First-principles data

ordered Cd₀.₂₅Zn₀.₇₅S in R3m, external pressure of 3 GPa by LDA => calculated band gap 1.52 eV; vs experiment: Cd0.25Zn0.75S (alloy, P63mc): band gap 3.2 eV (film, optical absorption)
hcp Ga by HSE06 => calculated band gap 0.00 eV; vs experiment: Ga (phase not stated): band gap 0 eV (a metal, no gap)
LaAuZn2Ge in Imm2 by optB88-vdW => calculated band gap 0.00 eV
Cd3SnS3Te in R3m, on the lattice of Cd3ZnS3Te by HSE06 => calculated band gap 1.51 eV
CuAlSTe in I2₁2₁2₁ by GGA-PBEsol => calculated band gap 0.71 eV
MoAs2 in C2/m, at 10 GPa by optPBE-vdW => calculated band gap 0.00 eV; vs experiment: MoAs2 (C2/m) at ambient pressure: band gap 0 eV (a metal, no gap)
zinc-blende ZnSe in F-43m by SCAN0 => calculated band gap 3.36 eV; vs experiment: band gap 2.6 eV (cubic)
Pb₃CdSe₄ in C2/m by DD-RSH-CAM => calculated band gap 1.18 eV